Calculations on MgCd₂S₃ [Cmc2₁, no. 36] with PBEsol yield a volume of 24.0 Å³ per atom. With AM05, we obtain for polar orthorhombic ZrO₂ a volume of 11.3 Å³ per atom. As measured, it has a volume of 11.28 Å³/atom (diffraction). Calculations on Zr₂InSe₃ [P-3m1, no. 164] with PBE yield a volume of 24.7 Å³ per atom. Calculations on Fe₃Ni₂ [C2/m, no. 12] (-1.2% biaxial strain in the (100) plane) with PBEsol yield a volume of 10.8 Å³ per atom. Calculations on ordered CdTe₀.₂₅S₀.₇₅ [P-43m, no. 215] (+1.6% uniaxial strain along [111]) with PET-MAD-S 1.6+D3(BJ) (machine-learned potential) yield a volume of 27.3 Å³ per atom. Calculations on Sr₂HfSnO₆ [P4/m, no. 83] (at 4 GPa) with RPBE yield a volume of 13.8 Å³ per atom. With PET-OMAD-S (machine-learned potential), we obtain for In3Ga2ScN6 [P3m1] a volume of 13.9 Å³ per atom. With PBE, we obtain for HoNi₂GeC [Cmcm, no. 63] a volume of 13.9 Å³ per atom. With PBE, we obtain for AgIn2 [I4/mmm] a volume of 23.6 Å³ per atom. Experiment gives AgIn2 (I4/mcm) a volume of 22.17 Å³/atom (diffraction). Calculations on Li₂MgGa [P6₃/mmc, no. 194] with PET-MAD-S 1.6 (machine-learned potential) yield a volume of 18.9 Å³ per atom. With PBE, we obtain for CuAl₃ [Pm-3m, no. 221] a volume of 15.2 Å³ per atom. With CHGNet 0.3.0 (machine-learned potential), we obtain for BSb [Pm-3m] a volume of 16.2 Å³ per atom. Calculations on ordered In₀.₈₇₅Al₀.₁₂₅N [Pm, no. 6] with PBE yield a volume of 15.3 Å³ per atom. Calculations on HfSiC₂ [P3m1, no. 156] with PBEsol yield a volume of 12.9 Å³ per atom. Calculations on MgZn₂O₃ [Cmc2₁, no. 36] (Cmc21 order with 44% unlike pairs) with MACE-MPA-0+D3(BJ) (machine-learned potential) yield a volume of 12.0 Å³ per atom. With CHGNet 0.3.0 (machine-learned potential), we obtain for Tl₂SnF₆ [P-3m1, no. 164] a volume of 18.7 Å³ per atom. Calculations on MgPbSe₂ [R3m, no. 160] with RPBE+U yield a volume of 34.3 Å³ per atom. With SevenNet-l3i5 (machine-learned potential), we obtain for Ba₃Ti₂SnO₉ [P4/mmm, no. 123] a volume of 13.6 Å³ per atom. Calculations on InGa₂As₃ [P3m1, no. 156] with PBE yield a volume of 25.7 Å³ per atom. Calculations on CdSnSTe [R3m, no. 160] with PBEsol yield a volume of 30.0 Å³ per atom. Calculations on ZrMoO₅ [Pm, no. 6] (+2% biaxial strain in the (010) plane) with LDA yield a volume of 13.6 Å³ per atom. Calculations on Cs₂NaFeF₆ [Fm-3m, no. 225] with r2SCAN (remark: doubtful: the cell isn't fully relaxed) yield a volume of 15.9 Å³ per atom. As measured, it has a volume of 16.68 Å³/atom (diffraction). With rigid-ion Morse (force field), we obtain for BaSrZr₂O₆ [Pmm2, no. 25] (remark: doubtful) a volume of 14.6 Å³ per atom. With SevenNet-0 (machine-learned potential), we obtain for Ti3ScN [Pm-3m] (at 1.5 GPa) a volume of 15.9 Å³ per atom. With SevenNet-l3i5 (machine-learned potential), we obtain for GeSnO4 [Cmmm] (-3% uniaxial strain along [010]) a volume of 10.9 Å³ per atom. Calculations on NiC [Fm-3m, no. 225] with PBE yield a volume of 8.4 Å³ per atom. With PBE+D3(BJ), we obtain for ZrBr₃ [P6₃/mcm, no. 193] (+0.8% biaxial strain in the (11-20) plane) a volume of 30.6 Å³ per atom. Calculations on TiCo2Ni [P4/mmm] with PBEsol yield a volume of 11.1 Å³ per atom. Calculations on PtSi [P4/nmm, no. 129] with r2SCAN yield a volume of 14.5 Å³ per atom. When PtSi (Pnma) is measured, the volume is 14.79 Å³/atom (diffraction). Calculations on TiAlC₂ [P4/mmm, no. 123] with PBE yield a volume of 10.1 Å³ per atom. With PBEsol, we obtain for W₃MoGeSi₇ [Cm, no. 8] (+3.6% biaxial strain in the (001) plane) a volume of 14.3 Å³ per atom. Calculations on Ga4PbSi [R3m] with MACE-MPA-0 (machine-learned potential) yield a volume of 22.0 Å³ per atom.